DFT results

indium monotelluride [C2/m]; PET-MAD-S 1.6+D3(BJ) (machine-learned potential); compression modulus 25 GPa; vs experimental value: InTe (I4/mcm): bulk modulus 28.7 GPa (high-pressure diffraction)
CsRbPbCd2Se4 [Cm]; PET-OMAD-S+D3(BJ) (machine-learned potential); compression modulus 30 GPa